| formula | space group | system | lab value | theory | V/N [Å3/atom] |
|---|---|---|---|---|---|
| tetragonal CrB | I41/amd | at 5 GPa | CrB (Cmcm) at ambient pressure: volume 8.50 Å³/atom (diffraction) | r²SCAN | 8.1 |
| CsGeO6Cl | P312 | - | - | DFT-LDA | 14.1 |